First-principles data

silicon(IV) oxide (SiO2) (C2221, orthorhombic) by r2SCAN meta-GGA → lattice constant a 4.942 Å, lattice constant b 8.844 Å, lattice constant c 8.207 Å, density 2.225 g/cm³, mean distance to the nearest neighbour 1.607 Å, shortest distance from O to its first shell of neighbours 1.602 Å [experiment: a = 5.034, b = 8.755, c = 8.212 Å (diffraction, on the paper's own axes), density 2.26 g/cm³ (α-tridymite, natural mineral)]
CoC2N2S2 (C2/m, monoclinic), at 2 GPa by r2SCAN+rVV10 → lattice constant a 10.46 Å, lattice constant b 3.592 Å, density 2.762 g/cm³, mean distance to the nearest neighbour 1.414 Å, shortest distance from S to its first shell of neighbours 1.638 Å, longest distance from S to its first shell of neighbours 1.638 Å [experiment: CoC2N2S2 (C2/m) at ambient pressure: density 1.955 g/cm³; CoC2N2S2 (C2/m): a = 10.612, b = 3.709, c = 6.14 Å (1.5 K, neutron powder diffraction, on the paper's own axes)]
In3Sb2 (indium antimonide) (P-3m1, trigonal) by r2SCAN meta-GGA → lattice constant a 4.923 Å, lattice constant c 7.394 Å, density 6.290 g/cm³, mean distance to the nearest neighbour 3.054 Å
TiAs2O6F2 (P-3) by rVV10 → lattice constant a 5.219 Å, lattice constant c 6.661 Å, density 3.505 g/cm³, mean distance to the nearest neighbour 1.728 Å
ordered GeS0.5Te0.5 (Cm, monoclinic), +1% biaxial strain in the (100) plane by GGA-PBEsol → lattice constant a 7.082 Å, lattice constant b 4.020 Å, lattice constant c 6.867 Å, density 5.503 g/cm³, mean distance to the nearest neighbour 2.596 Å, shortest distance from Ge to its first shell of neighbours 2.492 Å
RhPt2Sn intermetallic (P4/mmm, tetragonal), +2.4% uniaxial strain along [110] by r2SCAN meta-GGA → lattice constant a 3.990 Å, lattice constant c 4.019 Å, density 15.89 g/cm³, mean distance to the nearest neighbour 2.781 Å, shortest distance from Pt to its first shell of neighbours 2.781 Å, longest distance from Pt to its first shell of neighbours 2.860 Å
Pt7Cu (Fm-3m) by r2SCAN meta-GGA → lattice constant a 7.806 Å, density 19.96 g/cm³, mean distance to the nearest neighbour 2.760 Å [experiment: a = 7.789 Å (kitagohaite, Ca7Ge type, powder XRD), density 19.958 g/cm³ (kitagohaite, Ca7Ge type, calculated from X-ray cell)]
CaPtAs2O8 (C2/m, monoclinic), -1% biaxial strain in the (001) plane by r2SCAN meta-GGA → lattice constant a 7.926 Å, lattice constant b 5.405 Å, lattice constant c 7.194 Å, density 5.531 g/cm³, mean distance to the nearest neighbour 1.768 Å, longest distance from O to its first shell of neighbours 1.728 Å
Rb4AuBr3 (rubidium gold bromide) (Cmmm, orthorhombic) by r2SCAN meta-GGA → lattice constant a 9.828 Å, lattice constant b 13.88 Å, lattice constant c 4.896 Å, density 3.872 g/cm³, mean distance to the nearest neighbour 3.462 Å
GaPSSe3 (P1, triclinic) by r2SCAN meta-GGA → lattice constant a 5.767 Å, lattice constant b 5.861 Å, lattice constant c 6.112 Å, density 3.960 g/cm³, mean distance to the nearest neighbour 2.180 Å, shortest distance from Se to its first shell of neighbours 2.215 Å
MgPb2Se3 (P-3m1) by r2SCAN meta-GGA → lattice constant a 4.188 Å, lattice constant c 10.46 Å, density 7.064 g/cm³, mean distance to the nearest neighbour 2.935 Å
Sr3Al2As3P (C2, monoclinic), +1.2% uniaxial strain along [100] by HSE06 hybrid DFT → lattice constant a 13.66 Å, lattice constant b 10.38 Å, lattice constant c 6.750 Å, density 3.974 g/cm³, mean distance to the nearest neighbour 2.647 Å, shortest distance from As to its first shell of neighbours 2.467 Å
Hf2ZrSe2Te4 (P3m1, trigonal), +0.8% uniaxial strain along [11-20] by r2SCAN+D3(BJ) → lattice constant a 3.910 Å, lattice constant c 19.74 Å, density 7.062 g/cm³, mean distance to the nearest neighbour 2.792 Å, shortest distance from Te to its first shell of neighbours 2.867 Å, longest distance from Te to its first shell of neighbours 2.917 Å
YV2Ga2 (I4/mmm), at 20 GPa by r2SCAN meta-GGA → lattice constant a 3.634 Å, lattice constant c 11.60 Å, density 7.158 g/cm³, mean distance to the nearest neighbour 2.525 Å, shortest distance from Ga to its first shell of neighbours 2.407 Å, longest distance from Ga to its first shell of neighbours 2.486 Å
ScFeGa5 intermetallic (P4/mmm, tetragonal) by r2SCAN meta-GGA → lattice constant a 4.110 Å, lattice constant c 6.580 Å, density 6.716 g/cm³, mean distance to the nearest neighbour 2.550 Å
ordered Mg0.5Cd0.25Zn0.25S (P-42m, tetragonal) by r2SCAN meta-GGA → lattice constant a 5.663 Å, lattice constant c 5.612 Å, density 3.272 g/cm³, mean distance to the nearest neighbour 2.403 Å